| crystal | symmetry | functional | remark | computed band gap [eV] | lab value |
|---|---|---|---|---|---|
| Sr16Si7O29(NO3) | P1 | r2SCAN0 | - | 4.63 | - |
| NdHBr2 | P63/mmc, hexagonal | HSE | 4f levels left out | 4.58 | - |
| Ag2CdGeSe4 | I-4, tetragonal | DD-r2SCANH with spin-orbit coupling | - | 1.18 | - |
| Dy4Zr3SnO14 | R-3m, rhombohedral | HSE | 4f levels left out | 4.66 | - |
| Rb8Na15AgSb8Se32 | I-4, tetragonal | HSEsol | - | 2.20 | - |
| AgHg2BS4 | Pmn21 | DD-r2SCANH with spin-orbit coupling | - | 1.72 | - |
| CdHf(BO3)2 | R-3, rhombohedral | r²SCAN | - | 4.57 | - |
| BaNd4Se6 | Cmcm, orthorhombic | HSE | 4f levels left out | 0.00 | - |
| KNa2Sb | Fm-3m, cubic | r2SCAN+rVV10 | - | 1.49 | band gap 1.0 eV |
| Ba3ZnO4 | R-3c, rhombohedral | an optimally tuned hybrid with spin-orbit coupling | - | 4.10 | - |
| ordered Mg0.5Cd0.5Te | R3m, rhombohedral | HSE | - | 2.15 | - |
| chalcopyrite CuInTe2 | - | HSE | - | 1.02 | band gap 0.95 eV |